Ga3AlP4 in I-42m | AM05 | computed widest gap in the density of states around EF: 1.572 eV | computed HOMO-LUMO gap: 1.572 eV
Al8P6AsSb in Amm2 | hybrid DFT (HSE06) | computed widest gap in the density of states around EF: 1.552 eV | computed HOMO-LUMO gap: 1.552 eV
Cd3Zn4Se7 in R3, Hg-for-Cd substitution (Hg_Cd), 1/6 substitution | hybrid DFT (HSE06) | computed widest gap in the density of states around EF: 1.741 eV | computed HOMO-LUMO gap: 1.741 eV
ScGa2AlN4 in Cmmm, neutral Sc vacancy defect (Vac_Sc), 32-atom host supercell | DFT (r2SCAN) | computed widest gap in the density of states around EF: 0.943 eV | computed HOMO-LUMO gap: 0.000 eV
MgZnS2 in Pna21, O substituting for S (site 2 of 2), 1 in 16 | revPBE0 | computed widest gap in the density of states around EF: 4.370 eV | computed HOMO-LUMO gap: 4.370 eV
aluminium tetraoxycarbide in Cmc21, Re-for-Al substitution (Re_Al) (site 3 of 3), 1/16 substitution | M06-SX | computed widest gap in the density of states around EF: 2.111 eV | computed HOMO-LUMO gap: 2.111 eV | net magnetic moment of the simulation cell (spin only): 2 μ_B | largest local magnetic moment (spin contribution): 1.631 μ_B
Cd4HgZn3Se8 in P3m1 | DSH | computed widest gap in the density of states around EF: 1.503 eV | computed HOMO-LUMO gap: 1.503 eV
InGaSTe in Pm, neutral In vacancy defect (Vac_In) (next to 1 In and 3 Te), 32-atom host supercell | DFT (LDA) (remark: doubtful: the moment doesn't fit the electron count, so bands are partly filled on this k-mesh) | computed widest gap in the density of states around EF: 0.214 eV | computed HOMO-LUMO gap: 0.000 eV
yttrium monoaluminate in R-3c | DFT (PBEsol) | computed widest gap in the density of states around EF: 5.068 eV | computed HOMO-LUMO gap: 5.068 eV
clinopyroxene CaMnSi2O6, vanadium-for-Si substitution, 1/8 substitution | hybrid DFT (HSE06) (remark: not the ground state) | computed widest gap in the density of states around EF: 2.625 eV | computed HOMO-LUMO gap: 2.625 eV | net magnetic moment of the simulation cell (spin only): 21 μ_B | largest local magnetic moment (spin contribution): 4.399 μ_B
strontium disulfide in C2/c, neutral S vacancy defect (Vac_S), 24-atom host supercell | hybrid DFT (HSE06) | computed widest gap in the density of states around EF: 2.508 eV | computed HOMO-LUMO gap: 2.508 eV; vs lab value: SrS2 (C2/c): band gap = 2.47 eV (nanostructure, diffuse reflectance)
Al5P2AsSb2 in Imm2 | MS-PBEl | computed widest gap in the density of states around EF: 1.020 eV | computed HOMO-LUMO gap: 1.020 eV
SnGeSi6 in Amm2 | hybrid DFT (HSE06) | computed widest gap in the density of states around EF: 0.680 eV | computed HOMO-LUMO gap: 0.680 eV
Ruddlesden–Popper Sr3Ti2O7, Mo-for-Ti substitution (Mo_Ti), 1/4 substitution | LDA+U (remark: doubtful: the moment doesn't fit the electron count, so bands are partly filled on this k-mesh) | computed widest gap in the density of states around EF: 1.364 eV | computed HOMO-LUMO gap: 0.000 eV; vs lab value: undoped Sr3Ti2O7 (I4/mmm): band gap = 3.14 eV (powder, UV-visible diffuse reflectance)
SrAuO2 in C2/m, P substituting for O (4-fold site), 1 in 12 | DD-RSH-CAM | computed widest gap in the density of states around EF: 1.842 eV | computed HOMO-LUMO gap: 1.842 eV | net magnetic moment of the simulation cell (spin only): 1 μ_B | largest local magnetic moment (spin contribution): 0.398 μ_B
Sr2ScSbO6 in C2/m, neutral O vacancy defect (Vac_O) (4-fold site), 30-atom host supercell | M11 | computed widest gap in the density of states around EF: 8.970 eV | computed HOMO-LUMO gap: 8.970 eV
indium orthoarsenate in Cmcm, Pb-for-In substitution (Pb_In), 1/8 substitution | DFT (r2SCAN) | computed widest gap in the density of states around EF: 1.224 eV | computed HOMO-LUMO gap: 0.035 eV
PbCd5S3Te3 in Cm, neutral S-on-Te antisite (next to 4 Cd), 36-atom cell | GW (G0W0 from PBEsol) | computed widest gap in the density of states around EF: 1.507 eV | computed HOMO-LUMO gap: 1.507 eV
cubic magnesium dioxide, Be-for-Mg substitution (Be_Mg), 1/16 substitution | hybrid DFT (HSE06) | computed widest gap in the density of states around EF: 6.523 eV | computed HOMO-LUMO gap: 6.523 eV; vs lab value: MgO2 (Pa-3): optical gap = 4.41 eV (nanostructure, UV-Vis absorption)
Sr3VN3 in Cmcm, neutral vanadium vacancy defect (Va_V), 28-atom host supercell | GW (G0W0 from r2SCAN) (remark: doubtful) | computed widest gap in the density of states around EF: 0.638 eV | computed HOMO-LUMO gap: 0.638 eV
Rb4AuBr3 in Cmmm, neutral O interstitial (O_i), 32-atom host supercell | DFT (LDA) | computed widest gap in the density of states around EF: 1.663 eV | computed HOMO-LUMO gap: 1.663 eV
K2BaMo2O8 in R-3m, Nb-for-Mo substitution (Nb_Mo), 1/4 substitution | WC | computed widest gap in the density of states around EF: 3.921 eV | computed HOMO-LUMO gap: 0.000 eV
rutile germanium(IV) oxide in P42/mnm, Te-for-Ge substitution (Te_Ge), 1/16 substitution | DFT (r2SCAN) | computed widest gap in the density of states around EF: 1.231 eV | computed HOMO-LUMO gap: 1.231 eV; vs lab value: undoped GeO2 (rutile, P42/mnm): band gap = 4.68 eV (10 K, optical absorption)
Mg2Cd2S3Se in P3m1, Hg-for-Cd substitution (Hg_Cd) (next to 1 S and 3 Se), 1/8 substitution | GW (G0W0 from HSE06) | computed widest gap in the density of states around EF: 2.518 eV | computed HOMO-LUMO gap: 2.518 eV